Calculated properties

[r2SCAN meta-GGA] CuAu-ordered AlGaN2: calculated smallest direct gap = 3.493 eV
[GW (G0W0@PBE)] ZnTiO2Cl2 (Pmm2), in the CdTiO2Cl2 lattice: calculated smallest direct gap = 4.491 eV
[r2SCAN meta-GGA] Cs2BiPO4 (C2): calculated smallest direct gap = 2.189 eV
[HSE06 hybrid DFT] Bi4O3S3 (P2/m), on the lattice of Y4O3S3 (remark: doubtful: a control may not isolate what it is meant to, or may not be quite as described): calculated smallest direct gap = 1.130 eV
[SCAN] calcium niobium oxide Ca4Nb2O9 (P-3m1), in the Sr4Nb2O9 lattice: calculated smallest direct gap = 3.404 eV
[DFT-LDA] hafnium zirconium selenide HfZrSe4, 2D form, +3% uniaxial strain along the shortest lattice vector, other dimensions fixed: calculated smallest direct gap = 0.432 eV
[WC] indium gallium sulfide InGaS2, 2D form: calculated smallest direct gap = 1.814 eV
[revPBE] copper scandium aluminum oxide Cu2ScAlO4 (P-3m1): calculated smallest direct gap = 2.183 eV
[PW91] scandium indium nitride ScInN2 (R-3m), (0001)-plane biaxial strain: +1.6%, cell clamped out of plane: calculated smallest direct gap = 1.916 eV
[DFT-LDA] Pb2TiSnO6 (P4/mmm): calculated smallest direct gap = 1.802 eV
[mBJ] In2AlP2As (Imm2), in the In2GaP2As lattice: calculated smallest direct gap = 1.973 eV
[RPBE+D3] Ga3AlO6 (Cm), at 9 GPa: calculated smallest direct gap = 3.100 eV; vs lab value: Al0.5Ga1.5O3 (alloy, monoclinic beta, C2/m): band gap 5.15 eV (film, XPS energy loss onset)
[B3LYP] Al3As2Sb (Imm2), +2.25% shear strain between [100] and [001]: calculated smallest direct gap = 2.523 eV
[DFT-LDA] beta-InGaO3, (001)-plane biaxial strain: +0.8%: calculated smallest direct gap = 1.414 eV; vs lab value: unstrained InGaO3 (β-Ga2O3 type, C2/m): band gap 3.3 eV (approximate)
[r2SCAN+rVV10] Bi2Al2As3Br3, 2D form: calculated smallest direct gap = 1.276 eV
[HSE03] tin bismuth telluride SnBi2Te4, 2D form: calculated smallest direct gap = 1.236 eV